DFT results

| compound | space group | system | functional | remark | result | measured |
|---|---|---|---|---|---|---|
| rutile HfO2 | P42/mnm | - | PBE | - | crystal density 9.041 g/cm³; ⟨d_NN⟩ 2.106 Å; a 4.885 Å; unit-cell parameter c 3.241 Å; mean distance d_avg of the 6 nearest atoms from the Hf site 2.107 Å | HfO2 (phase not stated): density 10 g/cm³ |
| SrTiNi2Zn | Amm2 | -1% biaxial strain in the (001) plane | optB86b-vdW | - | mean density of states in a window of roughly ±0.2 eV centred on E_F 0.830 states/eV per atom | - |
| Br3Cs3I3Lu | R3m | P = 1 GPa | PBEsol | - | a 8.892 Å; unit-cell parameter c 19.79 Å; crystal density 4.389 g/cm³; ⟨d_NN⟩ 3.036 Å; avg. 1NN shell distance (I site) 2.921 Å | - |
| ordered Ge0.1Si0.9 | Cm | uniaxial [010] strain of +2% | PBEsol | - | distance from germanium to the furthest atom in its first coordination sphere 2.403 Å; mean transverse normal strain -0.443 % | - |
| ordered Sn0.5Ge0.5 | F-43m | P = 4 GPa | PET-OMAD-S (machine-learned potential) | - | mean atomic volume 27 A^3/atom | - |
| sodium hydride | Fm-3m | - | PBEsol | - | mean atomic volume 14 A^3/atom | volume 14.53 Å³/atom (diffraction) |
| Al4AsSb3 | Amm2 | - | PBE+D3(BJ) | - | mean atomic volume 28 A^3/atom | - |
| cinnabar-type mercury telluride | - | biaxial ε_∥ = +1%, (0001) plane | PBEsol | without LO-TO splitting | highest-frequency Γ mode without LO–TO splitting 169 cm^-1 | HgTe (zinc blende, F-43m): highest zone-centre phonon 116 cm⁻¹ (film, 1.5 K, resonant Raman scattering) |
| WS2 | P63/mmc | +1% biaxial strain in the (0001) plane | PBE+D3(BJ) | - | calculated bandgap 0.9 eV | unstrained WS2 (P63/mmc): band gap 1.35 eV (indirect, bulk) |
| Ga4P3As | Amm2 | at 6 GPa | GW (G0W0 from PBEsol) | - | calculated bandgap 1.8 eV | GaP0.75As0.25 (alloy, F-43m): band gap 2.12 eV (300 K, indirect, single-crystal epitaxial film, optical measurement) |
| tin(IV) bromide | P21/c | applied [010]–[001] shear of +2.25% | HSE06@PBE | - | calculated bandgap 3.7 eV | - |
| C3Ge2 | R3m | biaxial ε_∥ = -3%, (0001) plane | GFN1-xTB (tight binding) | - | E_strained − E_unstrained 29.39 meV atom⁻¹; average of the two in-plane principal stresses (tension taken as positive) -14.56 GPa | - |
| CrMnO7V2 | C2 | - | PW91 | - | total magnetic moment per atom 0.8 μB per atom | - |
| TiNi | P-6m2 | at 7.5 GPa | PBEsol | - | a 2.682 Å; unit-cell parameter c 4.020 Å; crystal density 7.066 g/cm³; ⟨d_NN⟩ 2.537 Å; mean distance d_avg of the 12 nearest atoms from the Ni site 2.610 Å | TiNi (high-temperature phase, Pm-3m) at ambient pressure: density 6.45 g/cm³ (Nitinol, near-equiatomic) |
| Bi2LaNd | R-3m | biaxial ε_∥ = -3%, (0001) plane | PBE | - | a 4.523 Å; unit-cell parameter c 23.71 Å; crystal density 8.314 g/cm³; ⟨d_NN⟩ 3.264 Å; shortest center-to-vertex distance in the La coordination polyhedron 3.297 Å; distance from lanthanum to the furthest atom in its first coordination sphere 3.297 Å | - |
| Au3CuNi2Sn2 | Amm2 | uniaxial [100] strain of -1.2% | PBEsol | - | mean density of states in a window of roughly ±0.2 eV centred on E_F 0.475 states/eV per atom; E_strained − E_unstrained 0.538 meV atom⁻¹; uniaxial stress (tension positive) -0.957 GPa | - |
| Bi2Ca4O | I4/mmm | uniaxial [001] strain of -3% | PBEsol | - | mean atomic volume 25 A^3/atom | - |
| TaTe4W | P-6m2 | - | rVV10 | without LO-TO splitting | highest-frequency Γ mode without LO–TO splitting 221 cm^-1 | - |
| C2CrMoW | R3m | - | PBE | - | ρλ product along [001] 16.62 10⁻¹⁶ Ω m² | - |
| Al2BaHfO6 | I-42m | - | PBEsol | - | m_e* 1.80 m0 | - |
| ordered Sn0.5Ge0.5S0.5Te0.5 | R3m | biaxial ε_∥ = -1.2%, (0001) plane | PBEsol | - | E_strained − E_unstrained 2.199 meV atom⁻¹; average of the two in-plane principal stresses (tension taken as positive) -1.122 GPa | - |
| L10 FeNi | P4/mmm | biaxial ε_∥ = -2.4%, (001) plane | PBEsol | - | a 2.417 Å; unit-cell parameter c 3.625 Å; crystal density 8.984 g/cm³; ⟨d_NN⟩ 2.417 Å; shortest center-to-vertex distance in the Ni coordination polyhedron 2.417 Å; distance from nickel to the furthest atom in its first coordination sphere 2.491 Å | unstrained FeNi (P4/mmm): a = 2.533, c = 3.582 Å (diffraction); unstrained FeNi (tetrataenite, P4/mmm): density 8.28 g/cm³ |
| tantalum diselenide | - | atomically thin sheet, uniaxially strained by +3% along a shortest lattice vector | LDA | - | workfunction 5.7 eV | - |
| ferroelectric lithium niobate | R3c | uniaxial [0001] strain of +1.6% | PBEsol | without LO-TO splitting | highest-frequency Γ mode without LO–TO splitting 872 cm^-1 | unstrained LiNbO3 (R-3): highest zone-centre phonon 738 cm⁻¹ (powder, Raman scattering) |
| ordered Hf0.5Zr0.5Sn2S6 | - | atomically thin sheet | PBE0@PBE | - | EA 5.0 eV | - |
| zirconium diselenide | - | atomically thin sheet | LDA | - | calculated bandgap 0.3 eV | - |
| GeSb2S4 | R3m | -0.8% biaxial strain in the (0001) plane | rev-vdW-DF2 | - | mean atomic volume 23 A^3/atom | - |
| rock-salt tin telluride | - | - | rev-vdW-DF2 | - | mean atomic volume 32 A^3/atom | volume 31.45 Å³/atom (diffraction) |
| Ge2HfNbO8 | C222 | uniaxial [010] strain of +1.2% | PET-OMat-S (machine-learned potential) | - | E_strained − E_unstrained 0.898 meV atom⁻¹; uniaxial stress (tension positive) 1.839 GPa | - |
| LaO6SbTi2 | Cm | - | PBE | doubtful: it includes the strain energy of another functional's geometry | enthalpy of formation -2.6 eV per atom | - |
| AuCuO | Cmme | - | HSEsol | - | calculated bandgap 1.3 eV | - |
| Ag2AuSn | Fm-3m | with the lattice vectors of LiAg2Sn | PET-MAD-S 1.6 (machine-learned potential) | without LO-TO splitting | highest-frequency Γ mode without LO–TO splitting 143 cm^-1 | - |